DFT results

PBE+D3(BJ) gives Ag$_{2}$P$_{2}$Te$_{3}$S$_{3}$ (space group Cm, monoclinic) a conduction-band effective mass of 1.18 m_e.

PBEsol predicts that a SiC(11$\bar{2}$0) slab (space group P$\bar{6}$m2, hexagonal) (9.3 Å film) has a CBM depth below vacuum of 4.37 eV. When SiC (4H, P63mc) is measured, the electron affinity is 3.17 eV.

PBE+D3(BJ) predicts that a 2D sheet of skippenite (Bi$_{2}$Se$_{2}$Te) (space group R$\bar{3}$m, rhombohedral) (2 layers) has a cleavage energy E$_{cl}$ of 0.43 J/m2.

PBEsol predicts that the (100) surface of PtNiGeSi (space group Pmn21) (3.5 Å film) has a DOS near E$_{F}$ (about ±0.2 eV) of 0.639 states/eV per atom.

PBE gives a CaC2-type BaO$_{2}$(001) slab (6.9 Å film) a CBM depth below vacuum of 1.99 eV.

r²SCAN+SOC gives the neutral Vac$_\text{Ti}$ defect in ZrTi$_{2}$N$_{3}$ (space group I4/mmm, tetragonal) (30-atom cell, from the pure elements) (remark: doubtful: it includes the strain energy of another functional's geometry) an E$_{form}$ of 2.42 eV.

PBEsol predicts that the Sc$_\text{Hf}$ defect (site 1 of 2) in ordered Hf$_{0.75}$Zr$_{0.25}$O$_{2}$ (space group Amm2, orthorhombic) (1 in 6) (remark: doubtful: it includes the strain energy of another functional's geometry) has a ΔE$_{sub}$ of 2.96 eV.

HSE06@PBE gives an ordered GaP$_{0.4}$As$_{0.6}$(010) slab (space group Cm, monoclinic) (7.9 Å film) (remark: doubtful: the k-points may have missed a band edge, or a crossing of bands) a calculated direct band gap of 1.952 eV. Experiment gives bulk GaP0.4As0.6 (alloy, F-43m) a band gap of 1.91 eV (300 K).

PBEsol predicts that a Pb$_{3}$S$_{2}$Se(11$\bar{2}$0) slab (space group P$\bar{3}$m1, trigonal) (6.4 Å film) has an electron work function of 4.25 eV.

LDA predicts that an ordered FeSe$_{0.5}$Te$_{0.5}$(100) slab (space group Pmmn, orthorhombic) (5.8 Å film) has a magnetic moment of 0.76 μB/atom.

PBE predicts that the (001) surface of Ta3Ge2Si4 (space group C2) (6.7 Å film) has an electron work function of 4.21 eV.

PBE gives Ba2SrSn3O9 (space group P-3m1) (remark: doubtful: it includes the strain energy of another functional's geometry) a formation energy per atom of -2.16 eV atom⁻¹.

PBEsol predicts that chlorine at the bromine position (Cl_Br) in RbSn2AsBr2 (space group No. 187) (1 in every 8 substituted) has a ΔE$_{sub}$ of -0.23 eV.

PBE predicts that the neutral Vac$_\text{Ni}$ defect in NiN$_{2}$O$_{6}$ (space group Pa$\bar{3}$, cubic) (36-atom cell, from the pure elements) has an E$_{form}$ of 2.79 eV.

HSE03 predicts that CoSbO$_{4}$ (space group Imma, orthorhombic) has a calculated direct band gap of 3.408 eV.

PBE predicts that CsAu$_{3}$S$_{2}$ (space group P$\bar{3}$m1, trigonal) (remark: doubtful) has a volume of 33.5 Å³/atom. As measured, it has a volume of 28.11 Å³/atom (diffraction).

HSE06@PBE predicts that a 2D sheet of Hf$_{4}$PtS$_{8}$Se$_{2}$ (space group Cm, monoclinic) (1 layer) has an ionization potential (IP) of 6.32 eV.

PBEsol gives HFeSe2 (space group Pnnm) (under +0.8% of biaxial strain in the (001) plane (on the ordered crystal's own axes)) a max. atomic spin moment m$_{s}$ of 0.732 μB.

PBE gives ordered Sn$_{0.25}$Si$_{0.75}$ (space group P1, triclinic) a DOS near E$_{F}$ (about ±0.4 eV) of 0.128 states/eV per atom.

MACE-MPA-0 (machine-learned potential) gives Ru$_{3}$NiPt$_{2}$Al$_{6}$ (space group Cmmm, orthorhombic) an incompressibility of 204 GPa.

PBE predicts that a Pt2Mo-type VNi$_{2}$(001) slab (3.8 Å film) has an electron work function of 4.61 eV.

LDA predicts that Hf$_{2}$SSe$_{2}$Te (space group Pm, monoclinic) has a DOS near E$_{F}$ (about ±0.4 eV) of 0.132 states/eV per atom.

PBE gives a 2D sheet of MoSe$_{2}$ (under -1% of biaxial strain in its plane) an ionization potential (IP) of 5.27 eV.

r2SCAN predicts that a LiCuS(101) slab (space group P4$_{2}$/mmc, tetragonal) (9.5 Å film) has a CBM depth below vacuum of 2.34 eV.

HSE06 gives ordered Hf$_{0.5}$Ti$_{0.5}$O$_{2}$ (space group I$\bar{4}$m2, tetragonal) a calculated E$_{g}$ of 3.65 eV. In the lab, Hf0.5Ti0.5O2 (orthorhombic, Pbcn) shows an optical gap of 3.42 eV (film, annealed, indirect allowed transition, XPS Hf:Ti 0.38:0.62, optical absorption).

PBE predicts that zincblende CdTe has a volume of 36.4 Å³/atom. Experimentally, it has a volume of 34.01 Å³/atom (diffraction).

revPBE gives a TaRuCoAl(110) slab (space group P4mm, tetragonal) (4.4 Å film) an electron work function of 4.53 eV.

PBEsol predicts that the neutral Vac$_\text{Sc}$ defect in LiScO$_{2}$ (space group I4$_{1}$/amd, tetragonal) (32-atom cell) (remark: doubtful: the moment doesn't fit the electron count, so bands are partly filled on this k-mesh) has a net spin magnetization integrated over the cell of 2.749 μB and a max. atomic spin moment m$_{s}$ of 0.340 μB.

MACE-MPA-0 (machine-learned potential) gives a Ta$_{2}$O$_{5}$(010) slab (space group Cmmm, orthorhombic) (6.4 Å film) a specific surface energy of 0.70 J/m2.

MACE-MPA-0+D3(BJ) (machine-learned potential) predicts that GaAl2PSbAs (space group P1) has an incompressibility of 78 GPa.

rev-vdW-DF2 gives the neutral Vac$_\text{Fe}$ defect in FeI$_{2}$ (space group P$\bar{3}$m1, trigonal) (24-atom cell) a mean outward displacement of first-shell atoms from the defect site of 0.008 Å and a maximum atomic displacement in the host lattice of 0.057 Å.

PBEsol gives the neutral Vac$_\text{Ga}$ defect in luzonite-type Ga$_{0.75}$In$_{0.25}$P (32-atom cell) a mean outward displacement of first-shell atoms from the defect site of -0.191 Å and a maximum atomic displacement in the host lattice of 0.279 Å.